r2SCAN meta-GGA gives N3 Y4 Zn1 (space group P63/mmc) (remark: the magnetic order is undecided) a net magnetic moment μ of 0.08 μ_B/atom.
In experiments on Mg3CdTe4 (alloy, F-43m), the band gap is 2.8 eV (film). HSEsol gives Mg3CdTe4 (space group P-43m) a theoretical Eg of 2.69 eV.
r²SCAN+rVV10 gives B1 Re1 Ti1 (space group Cmcm) a shear modulus of elasticity of 202 GPa and an E of 492 GPa.
As measured, ZnSe (F-43m) has an electron mass of 0.13 m_e. r²SCAN+rVV10 predicts that zinc monoselenide (ZnSe) (space group P63mc) has an average electron effective mass of 0.13 mₑ.
r2SCAN meta-GGA gives Cu1 S3 Tb4 (space group Cmmm) a shear modulus of elasticity of 44 GPa and an E of 113 GPa.
r2SCAN meta-GGA predicts that a (110)-oriented Cu1 In5 S4 Se4 surface (space group F-43m) has a surface energy γ of 0.30 J m⁻².
HSE06 hybrid DFT predicts that Mg2Sn3O8 (space group P63mc) has an atomic volume of 12.1 Å³ per atom.
r2SCAN meta-GGA predicts that a (111)-oriented Ir1 Ta1 Ti4 surface (space group P4/mmm) has a work function Φ of 4.20 eV.
Measurements on TbMnO3 (Pnma) find a volume of 11.49 Å³/atom (diffraction). r2SCAN meta-GGA predicts that h-terbium manganite has an atomic volume of 12.5 Å³ per atom.
B3LYP predicts that Ag16 Al8 B8 O1 S31 (space group P1) has a theoretical SOC-corrected band gap of 3.25 eV, a mass per unit volume of 4.06 g cm⁻³ and an energy relative to competing phases of 101 meV atom⁻¹.
r2SCAN meta-GGA predicts that the (101) surface of MnGa2 (space group P-1) has a surface energy γ of 1.05 J m⁻².
r²SCAN+U+rVV10 gives NiAsO3 (space group P1) a shear modulus of elasticity of 50 GPa and an E of 130 GPa.